Simulation summary

VZrHfN<sub>3</sub> [P3m1] was studied in r²SCAN (remark: doubtful), where its formation energy per atom equals -1.68 eV atom⁻¹. β′-ZnAg [Pm-3m] was studied in PBE (remark: doubtful: it includes the strain energy of another functional's geometry), where its formation energy per atom equals -0.03 eV atom⁻¹. Measurements on ZnAg (Pm-3m) find a formation enthalpy of -6.27 kJ/mol (β-brass (B2), 298 K). La<sub>2</sub>Na<sub>2</sub>Si<sub>3</sub>O<sub>10</sub> [I4/mmm] was studied in MACE-MPA-0 (machine-learned potential), where its formation energy per atom equals -2.86 eV atom⁻¹. Within r²SCAN, W<sub>5</sub>Mo [Cmmm] (under 3 GPa) is found to have a DOS near E<sub>F</sub> (about ±0.2 eV) of 0.430 states/eV per atom. Within PET-MAD-S 1.6 (machine-learned potential), Cu2InGaO4 [P2/m] (-2% uniaxial strain along [100]) is found to have a volume per atom of 12.1 A^3/atom. PbFe<sub>4</sub>Si<sub>3</sub> [R3] was studied in PBEsol, where its formation energy per atom equals -0.13 eV atom⁻¹. Within PET-OMat-S+D3(BJ) (machine-learned potential), TeSe [P3<sub>2</sub>21] (under biaxial strain of -0.8% in the (0001) plane) is found to have a lowest optical phonon frequency at Γ (imaginary shown as negative) of 40.35 1/cm. Within PET-MAD-S 1.6 (machine-learned potential), an isolated sheet of MoS<sub>2</sub> is found to have a lowest optical phonon frequency at Γ (imaginary shown as negative) of 257.0 1/cm. Within revPBE, Mo<sub>2</sub>VN<sub>3</sub> [P6<sub>3</sub>/mmc] (remark: doubtful: it includes the strain energy of another functional's geometry) is found to have a relative energy vs. P-6m2 ordering of -12.91 meV atom⁻¹. ordered Si<sub>0.5</sub>Sn<sub>0.375</sub>Ge<sub>0.125</sub> [P-43m] was studied in PBEsol, where its calculated bandgap equals 0.00 eV. Si5CGe4 [Imm2] (+1.5% biaxial strain in the (001) plane, other dimensions held) was studied in GFN1-xTB (tight binding) (remark: without LO-TO splitting), where its highest Γ-point phonon frequency equals 587 1/cm. Within PBE, SbNbTe5 [Pm] (remark: doubtful) is found to have an electron band mass of 4.43 m0. Within LDA, WRuP2I2 [P-6m2] is found to have a DOS near E<sub>F</sub> (about ±0.2 eV) of 0.796 states/eV per atom. MnPS<sub>3</sub> [C2/m] (under biaxial strain of -1% in the (001) plane) was studied in r²SCAN, where its highest spin moment of any atom equals 4.238 μB. Experimentally, unstrained MnPS3 (C2/m) has an ordered moment of 4.43 μB (for Mn, by neutron diffraction). InSc<sub>4</sub>YN<sub>6</sub> [Cm] (-1.5% axial strain in the [010] direction) was studied in r²SCAN, where its lattice parameter along the a axis equals 10.32 Å, its b-axis length equals 4.544 Å, its c-axis length equals 6.552 Å, its theoretical density equals 5.329 g/cm^3, its ⟨d<sub>NN</sub>⟩ equals 2.230 Å and its distance from nitrogen to the closest atom in its first coordination shell equals 2.207 Å. NiFe<sub>2</sub> [C2/m] (under biaxial strain of -0.5% in the (001) plane) was studied in PBEsol, where its calculated bandgap equals 0.00 eV.